Crystal & Symmetry & System & experiment & Functional & Remark & Calculated band gap [eV] \\
\hline
L10 NiCu & #123 & - & - & WC & - & 0.0 \\
rubidium dihydrogen phosphate & #11 & - & - & HSE06@PBE & - & 6.8 \\
ordered Al$_{0.25}$Ga$_{0.75}$P$_{0.25}$As$_{0.75}$ & #6 & - & - & r2SCAN & - & 1.5 \\
intermetallic Ru$_2$PtNi(110) slab & #47 & 6.5 Å thin film & - & optB86b-vdW & - & 0.0 \\
α-LiAlO2 & R-3m & (11-20) surface, 9.8 Å film & - & PBE0@PBE & - & 5.9 \\
β-Si3N4 & P63/m & (0001) surface, 7.3 Å film & bulk Si3N4 (amorphous): band gap 5.0 eV (298 K) & PBE0@PBE & - & 4.0 \\
α-alane (aluminum hydride) & - & (11$\bar{2}$0) slab, 6.6 Å thin film & bulk AlH3 (R-3c): optical gap 3.72 eV (powder, UV-vis diffuse reflectance absorption edge) & HSE06 & - & 3.4 \\
intermetallic TiAl$_2$ & - & (001) slab, approximately 12 Å thick, with Ga on the outermost Al sites & - & PW91 & - & 0.0 \\
ordered Na$_2$Mo$_{0.5}$W$_{0.5}$O$_4$ & #216 & - & - & PBEsol & - & 4.5 \\
ε-manganese(0001) slab & - & 12.0 Å thin film & bulk Mn (phase not stated): band gap 0 eV (a metal, no gap) & PBEsol & doubtful & 0.0 \\
RbSrCl3 & P4/mbm & - & - & rSCAN & - & 5.5 \\
baddeleyite (zirconia) & - & (001) slab, 10.6 Å thin film & bulk ZrO2 (P21/c): band gap 5.5 eV & HSEsol & doubtful: the cells may differ in a second way, such as a distortion that only some of them made, so their differences needn't come from the stated change & 5.4 \\
ordered Mg$_2$Si$_{0.5}$Ge$_{0.5}$(101) slab & #123 & 10.9 Å thin film & - & HSE03 & - & 0.7 \\
tantalum pentoxide & #55 & - & Ta2O5 (phase not stated): band gap 4.0 eV & HSE06@PBE & - & 4.8 \\
HfPbGeSiO$_8$ & #2 & - & - & LDA & - & 1.5 \\
arsenopyrite-type RuSbTe(001) slab & - & 9.1 Å thin film & bulk RuSbTe (P21/c): band gap 0.5 eV & HSE06 & - & 0.0 \\
RePtS$_2$Te$_2$(110) slab & #44 & 5.1 Å thin film & - & PBEsol & - & 0.0 \\
iron cobalt boride FeCoB & #46 & (010) slab, 10.0 Å thin film & - & PBE & - & 0.0 \\
potassium sodium nickel fluoride KNaNiF$_6$ & #216 & - & - & HSE06 & - & 4.1 \\
rhodium dioxide & #136 & - & - & RPBE & - & 0.0 \\
LaSc4InN6 & C2/m & - & - & PBEsol & - & 0.8 \\
scandium indium gallium nitride ScIn$_2$Ga$_3$N$_6$ & #8 & - & - & r2SCAN0 & - & 3.0 \\
α-gallium oxide(0001) slab & #167 & 9.0 Å thin film & bulk Ga2O3 (α, corundum, R-3c): band gap 5.1 eV & PBEsol & - & 2.9 \\
tantalum vanadium molybdenum oxide TaVMo$_2$O$_{11}$ & #160 & - & - & HSE06 & - & 2.4 \\
YInAl2O6 & Imm2 & - & - & PBE0@PBE & - & 4.5 \\
WGeSi(010) slab & #63 & 12.1 Å thin film & - & PBE & - & 0.0 \\
GaS & R-3m & sheet, 2 layers & GaS (3-layer polytype, R-3m): band gap 2.55 eV (film, room-temperature photoluminescence) & rVV10 & - & 1.6 \\
In2Bi & P63/mmc & (11-20) surface, 5.4 Å film & - & PBEsol & - & 0.0 \\
intermetallic NbCo$_2$Al(110) slab & #123 & 5.9 Å thin film & - & r2SCAN & - & 0.0 \\
orthorhombic KO$_4$Cl(001) slab & - & 10.9 Å thin film & bulk KO4Cl (Pnma): band gap 6.0 eV (approximate value) & HSE06@PBE & - & 7.6 \\
NaSbSeTe(11$\bar{2}$0) slab & #160 & 6.3 Å thin film & - & PBEsol & - & 0.6 \\
strontium palladium oxide Sr$_2$PdO$_3$ & #71 & (010) slab, 6.0 Å thin film & - & r2SCAN & - & 0.0 \\